1. GaAlNAs (R3m): rSCAN calculated electronic band gap 0.00 eV
2. CoNiAl2 (Pmm2), +1% uniaxial strain along [001], other dimensions held: PET-MAD-S 1.6 (machine-learned potential) strain-induced change in total energy 1.091 meV per atom, uniaxial stress (+ tensile, − compressive) 2.667 GPa
3. PtZrSe4 (P2/m, no. 10): PET-OMAD-S+D3(BJ) (machine-learned potential) (remark: without LO-TO splitting) ω_max(Γ) 261 cm-1
4. HfGeSi4N8 (Pm, no. 6), +1.5% axial strain in the [010] direction: GGA-PBEsol strain-induced change in total energy 3.022 meV per atom, uniaxial stress (+ tensile, − compressive) 5.566 GPa
5. BaZnCO3F2 (P63/m), +3% biaxial strain in the (10-10) plane: PET-OMat-S (machine-learned potential) volume 13.8 Å^3/atom; vs measured: unstrained BaZnCO3F2 (P63/m): volume = 12.56 Å³/atom (diffraction)
6. Nb3CN2 (R32, no. 155): MACE-MPA-0 (machine-learned potential) lowest zone-center optical phonon frequency (negative if imaginary) 206.8 cm-1
7. rock-salt PbSe (Fm-3m): vdW-DF-cx G_VRH 30.45 GPa, E_Hill 76.98 GPa, C11 139.1 GPa, C12 11.99 GPa, C44 17.70 GPa; vs measured: shear modulus = 25.3 GPa (300 K, from measured sound speeds, ultrasonic pulse-echo), Young's modulus = 65.2 GPa (rock salt, ultrasonic sound velocity), C11 = 117.8 GPa (cubic, single crystal, 298 K), C12 = 19.7 GPa (rock salt, 77.4 K), C44 = 15.9 GPa (300 K)
8. MoNb2ZrN4 (P2/m, no. 10), under uniaxial strain of +1.6% in the [010] direction, other dimensions fixed: MACE-MPA-0 (machine-learned potential) strain-induced change in total energy 4.154 meV per atom, uniaxial stress (+ tensile, − compressive) 7.251 GPa
9. NiNd2O4 (I4/mmm, no. 139), under 9 GPa pressure: SevenNet-l3i5 (machine-learned potential) (remark: not the ground state) volume 12.5 Å^3/atom; vs measured: NiNd2O4 (I4/mmm) at ambient pressure: volume = 12.96 Å³/atom (diffraction)
10. HfSSe (P3m1, no. 156): r2SCAN+rVV10 E_f -1.72 eV/atom
11. TiVGe2 (Pmmm): GGA-PBEsol lowest zone-center optical phonon frequency (negative if imaginary) 31.43 cm-1
12. ordered CdSe0.5Te0.5 (P-4m2, no. 115), +3% (001) biaxial strain: Stillinger-Weber (force field) strain-induced change in total energy 12.16 meV per atom, average in-plane stress (σ_xx + σ_yy)/2 (tensile > 0) 2.056 GPa